First-principles data

HSE06 predicts that Ba2BrI3 in C2/m has a formation energy per atom of -2.11 eV per atom.

PBEsol with the coupling to phonons predicts that As2Be2KNi4 in P4/mmm has a Sommerfeld constant γ of 12.51 mJ/(mol K²).

r2SCAN predicts that BaCo4LaP4 in P4/mmm has an atomic volume of 16.9 A^3/atom.

PBE predicts that CePt5Sb in R-3 has a mass density of 15.59 g/cm3, a decomposition energy (negative if stable) of -8 meV/atom, an E_coh of 5.66 eV per atom and a D(EF) of 0.73 per eV per atom.

r2SCAN+U gives BeMnO4Si in I-4 a maximum on-site magnetic moment of 4.16 μB, a volume magnetization μ0M of 0.00 T and an energy of the lowest non-ferromagnetic order relative to the ferromagnetic state of -7 meV per magnetic atom.

r2SCAN+U gives CrGeMnO6 in Amm2 an atomic volume of 9.4 A^3/atom.

r2SCAN+rVV10 gives Cd2P2Se6 in R-3 a calculated band gap of 1.64 eV. Experiment gives Cd2P2Se6 (R-3) a band gap of 2.28 eV (rhombohedral).

r2SCAN gives Fe2O7Sr4 in C2/m a magnetic moment per atom of 0.00 μB/atom.

DD-r2SCANH with spin-orbit coupling gives Ba2LaBiO6 in R-3 a calculated band gap of 4.44 eV. Experiment gives Ba2LaBiO6 (C2/m) a band gap of 1.6 eV (optical absorption).

r2SCAN gives Ce2Co3Ge5 in Ibam a mass density of 8.16 g/cm3, a decomposition energy (negative if stable) of 2 meV/atom, an E_coh of 4.69 eV per atom and a D(EF) of 0.65 per eV per atom.

r2SCAN predicts that BaCo4Se4 in I4/m has a mass density of 6.28 g/cm3, a decomposition energy (negative if stable) of 187 meV/atom, an E_coh of 4.00 eV per atom and a D(EF) of 0.48 per eV per atom.

r2SCAN+U gives IrNi3O6 in R-3 a mass density of 7.49 g/cm3 and a decomposition energy (negative if stable) of 85 meV/atom.

r2SCAN predicts that F6Rb2Zr in Fm-3m has a calculated Eg (direct) of 7.87 eV.

r2SCAN gives EuMgO8S2 in P-3 (remark: the magnetic order is undecided) a maximum on-site magnetic moment of 6.87 μB, a volume magnetization μ0M of 0.54 T and an energy of the lowest non-ferromagnetic order relative to the ferromagnetic state of 0.0 meV per magnetic atom.

r2SCAN+rVV10 gives BrCs2N3 in I4/mmm an atomic volume of 27.5 A^3/atom.

HSE06 gives In2S4Zn in I-42d a calculated band gap of 2.45 eV. Measurements on In2S4Zn (phase not stated) find a band gap of 2.4 eV.

HSE06 gives Cs2La2PbS5 in R3m a calculated Eg (direct) of 2.41 eV.

r2SCAN+rVV10 predicts that LiZnScN2 in P3m1 has a magnetic moment per atom of 0.00 μB/atom.

r2SCAN gives AuBaKPt3 in R3m a magnetic moment per atom of 0.00 μB/atom.

G0W0@HSE06 predicts that spinel CoFe2O4 in Fd-3m (start: HSE06) has a G0W0 quasiparticle band gap with an HSE06 starting point of 2.32 eV, a G0W0/HSE06 lowest spin-allowed direct bandgap of 3.29 eV, a CBM spin splitting ΔE_CBM (G₀W₀/HSE06) of 2.12 eV and a splitting between majority- and minority-spin valence band edges in HSE06-based G0W0 of 0.97 eV.

HSE06 gives F6LaRb3 in P-31c a calculated band gap of 7.89 eV.

r2SCAN+rVV10 gives BeCaH4O4 in Fdd2 a mass density of 2.36 g/cm3, a decomposition energy (negative if stable) of 42 meV/atom and an E_coh of 4.60 eV per atom.

r2SCAN predicts that K2S3Ti in Cmcm has a mass density of 2.31 g/cm3, a decomposition energy (negative if stable) of -33 meV/atom and an E_coh of 4.14 eV per atom.

r2SCAN+U gives perovskite GdO3V a formation energy per atom of -3.23 eV per atom.

r2SCAN predicts that Cl6TlW in I-4m2 has a maximum on-site magnetic moment of 0.57 μB and a volume magnetization μ0M of 0.00 T.

r2SCAN gives F6SiSr in Cmc21 a maximum longitudinal piezoelectric constant e33 of 0.50 C m⁻², a largest d33 over all crystal orientations of 8.6 pC/N, a piezoelectric voltage coefficient g33 along the direction of its maximum of 128.4 mV m/N, a highest piezoelectric charge constant in shear of 9.3 pC/N, a piezoelectric d coefficient for hydrostatic loading of 2.4 pC/N and a maximum thickness-extensional electromechanical coupling k_t² of 4.5 %.

r2SCAN predicts that As2La5Sb2Te in P63/mmc has a calculated band gap of 0.00 eV.

r2SCAN predicts that La3Pt2 in R-3 has a magnetic moment per atom of 0.00 μB/atom.

PBEsol predicts that CrFeTe in F-43m has a magnetic moment per atom of 0.67 μB/atom.

r2SCAN gives Cu5Ge3Li3Ni in P-6m2 an atomic volume of 12.9 A^3/atom.

HSE06 gives Tl2CO3·H2O in P1 a calculated band gap of 4.02 eV.

PBE predicts that michenerite (BiPdTe) has a calculated band gap of 0.00 eV. Experiment gives it a band gap of 0 eV (cobaltite type, a metal, no gap).